| compound | symmetry | case | method | remark | result | measured |
|---|---|---|---|---|---|---|
| CdCN2 | R-3m | - | GAM | - | theoretical widest gap near the Fermi level 2.622 eV; theoretical gap between filled and empty levels 2.622 eV | - |
| TaRuFeAl | F-43m | Co dopant on a Fe site, site fraction 1/8 | HSE06 | doubtful | theoretical widest gap near the Fermi level 0.406 eV | - |
| CdZn3Se4 | Cm | neutral Zn vacancy (site 1 of 3), 32 atoms/cell | r2SCAN | - | theoretical widest gap near the Fermi level 1.627 eV; theoretical gap between filled and empty levels 0.000 eV | CdZn3Se4 (alloy, F-43m): band gap 2.46 eV (film, 15 K, photoluminescence) |
| cubic CaSiO3 perovskite | Pm-3m | Ba substituting for Ca, 1 in 8 | DD-r²SCANH | - | theoretical widest gap near the Fermi level 7.156 eV; theoretical gap between filled and empty levels 7.156 eV | - |
| LaCuO2 | P63/mmc | - | SCAN+rVV10 | - | theoretical widest gap near the Fermi level 2.779 eV; theoretical gap between filled and empty levels 2.779 eV | - |
| RbGeF2Cl | P21/m | O dopant on a Cl site, site fraction 1/6 | DD-RSH-CAM | doubtful | theoretical widest gap near the Fermi level 4.149 eV | - |
| Cs2PdTe2 | Pbam | neutral Te vacancy, 30-atom cell | GLLB-SC | - | theoretical widest gap near the Fermi level 0.555 eV; theoretical gap between filled and empty levels 0.555 eV | - |
| SiO2 | P1 | S substituting for O (site 8 of 8), 1 in 40 | DD-r²SCANH | - | theoretical widest gap near the Fermi level 9.208 eV; theoretical gap between filled and empty levels 9.208 eV | undoped SiO2 (quartz, P3121): band gap 9.0 eV (approximate) |
| Sr2SnO4 | P42/ncm | - | HISS | - | theoretical widest gap near the Fermi level 5.624 eV; theoretical gap between filled and empty levels 5.624 eV | Sr2SnO4 (Cmce): optical gap 4.6 eV (roughly, at an unstated temperature, by optical absorption) |
| MnNiF6 | R-3 | - | LDA+U | - | theoretical widest gap near the Fermi level 2.273 eV; theoretical gap between filled and empty levels 2.273 eV | - |
| CsNa2TaS4 | I-42m | - | TASK | - | theoretical widest gap near the Fermi level 3.658 eV; theoretical gap between filled and empty levels 3.658 eV | - |
| CaAl2O4 | P21/m | - | HSE06 | - | theoretical widest gap near the Fermi level 6.900 eV; theoretical gap between filled and empty levels 6.900 eV | - |